Computed values

Ag3Al5 (P4/mmm, #123), under biaxial strain of +3% in the (001) plane, other dimensions fixed by EAM (force field) -> strain energy 17.23 meV/atom, average in-plane stress (tensile positive) 4.753 GPa
YLuTa2O8 (C2, #5), -1.2% biaxial strain parallel to (001) by MACE-MPA-0 (machine-learned potential) -> cell volume per atom 12.2 Å³ per atom
CrTiCN (Cm, #8), +1.2% biaxial strain parallel to (001) by GGA-PBEsol -> cell volume per atom 9.1 Å³ per atom
VCl2Br2 (Cm, #8), at 3 GPa by vdW-DF2 -> largest local spin magnetic moment μ_spin 1.288 Bohr magnetons
BaPbZrNbO6 (P4mm, #99), at 5 GPa by revTPSS -> D(E) averaged from about 0.2 eV below to about 0.2 eV above EF 0.257 states/eV per atom
SrTiO3 (P4mm, #99) by MACE-MPA-0 (machine-learned potential) -> cell volume per atom 12.3 Å³ per atom [lab value: SrTiO3 (Pm-3m): volume 11.91 Å³/atom (diffraction)]
GeSSe, ultrathin sheet, in the SnSSe lattice by GGA-PBEsol -> mean distance to the closest neighbouring atom 2.543 Å, vertical distance between the top and bottom atoms 2.758 Å, average of the 6 shortest interatomic distances from the Ge site 2.555 Å
MgNd (P4/mmm, #123), +1% biaxial strain parallel to (001) by GGA-PBEsol (remark: doubtful: the cell may not be fully relaxed) -> strain energy 0.960 meV/atom, average in-plane stress (tensile positive) 0.605 GPa
WSeTe (P-3m1, #164), +1% biaxial strain parallel to (0001) by rev-vdW-DF2 -> cell volume per atom 23.3 Å³ per atom
GeSi2 (I-4m2, #119), ε = +2% along [001], all other strain components zero by GFN1-xTB (tight binding) -> lowest zone-center optical phonon frequency (negative if imaginary) 84.18 1/cm
Fe5CoNi2B8 (Pm, #6), -2% uniaxial deformation along [100] by GGA-PBEsol -> longest Co–neighbour distance in the first coordination sphere 2.115 Å, mean transverse normal strain 0.767 %
TaW2S5Se, sheet by GGA-PBE -> D(E) averaged from about 0.2 eV below to about 0.2 eV above EF 0.360 states/eV per atom
WMoGe2Si2 (Amm2, #38) by r²SCAN -> longest Ge–neighbour distance in the first coordination sphere 2.722 Å
BAlAsSb (R3m, #160) by PET-OMAD-S (machine-learned potential) -> modulus of rigidity (Hill average) 48.10 GPa, Hill Young's modulus EH 120.1 GPa, C11 148.1 GPa, C12 45.81 GPa, C13 37.23 GPa, C33 181.7 GPa
K2CuPCl6 (Fm-3m) by GGA-PBEsol -> K0 41 GPa
YCu2GaO4 (P-3m1, #164) by GGA-PBEsol -> calculated direct band gap 0.992 eV
Li2TaNbO6 (C2/m, #12) by PBE+U -> calculated direct band gap 3.814 eV
Sb2AsPO10 (C2), -1.5% uniaxial strain along [001] by revPBE+D3(BJ) -> hole effective mass (harmonic mean over directions) 2.677 mₑ
NaNbCl6, ultrathin sheet, biaxial strain ε∥ = +3% by r2SCAN+D3(BJ)-ATM -> calculated bandgap 2.64 eV
RbBr (Pm-3m, #221), -2% biaxial strain parallel to (001) by optB88-vdW -> cell volume per atom 33.9 Å³ per atom [lab value: unstrained RbBr (Fm-3m): volume 40.65 Å³/atom (diffraction)]
Ni8CO (P4/mmm), spins alternating (110) planes by GGA-PBEsol -> D(E) averaged from about 0.2 eV below to about 0.2 eV above EF 1.341 states/eV per atom, degree of spin polarisation around EF -41.39 %, largest local spin magnetic moment μ_spin 0.643 Bohr magnetons, energy with respect to the ferromagnetically initialized state 0.00 meV per Ni atom
ZnGeO2 (C2/m), at 6 GPa by rev-vdW-DF2 -> cell volume per atom 11.3 Å³ per atom
Cu2ZnSnS4 (I-42m) by GGA-PBEsol -> cell volume per atom 19.4 Å³ per atom [lab value: Cu2ZnSnS4 (I-4): volume 20.02 Å³/atom (293 K, diffraction)]
Ti2SiGe (Pmmm, #47), +1% biaxial strain parallel to (001) by PET-OMat-S (machine-learned potential) -> cell volume per atom 15.6 Å³ per atom
BCT-ZnO by PET-OMat-S (machine-learned potential) -> C44 33.67 GPa, ν (Hill average) 0.367, aggregate compressional wave velocity VP 5.659 km s⁻¹, vt (polycrystal) 2.593 km s⁻¹, Debye characteristic temperature from elastic data 370.1 K [lab value: ZnO (P63mc): Poisson's ratio 0.36 (polycrystal, 298 K), transverse speed of sound 2.86 km/s (298 K); ZnO (wurtzite, P63mc): Debye temperature 416 K (extrapolated to 0 K); ZnO (zincite, P63mc): longitudinal speed of sound 6.4 km/s]
Ag3ClBr2 (P-3m1) by GFN1-xTB (tight binding) (remark: without LO-TO splitting) -> maximum zone-center phonon frequency (no LO-TO splitting) 184 1/cm
TaReS4 (P-6m2, #187) by rVV10 -> D(E) averaged from about 0.2 eV below to about 0.2 eV above EF 0.699 states/eV per atom, degree of spin polarisation around EF 6.76 %, largest local spin magnetic moment μ_spin 0.267 Bohr magnetons
BaFe2Si2O8 (P-3c1, #165) by r²SCAN -> net spin moment 0.00 μB per atom
PtAgCu3 (R3m) by GGA-PBE -> D(E) averaged from about 0.2 eV below to about 0.2 eV above EF 0.337 states/eV per atom
HfZr4N5 (C2/m, #12) by MACE-MPA-0 (machine-learned potential) -> E_form -1.76 eV atom⁻¹
Li2ClI (R-3m, #166) by PET-OMat-S (machine-learned potential) -> E_form -1.58 eV atom⁻¹
scheelite CaWO4 by PET-OMAD-S (machine-learned potential) -> cell volume per atom 12.8 Å³ per atom [lab value: volume 13.03 Å³/atom (diffraction)]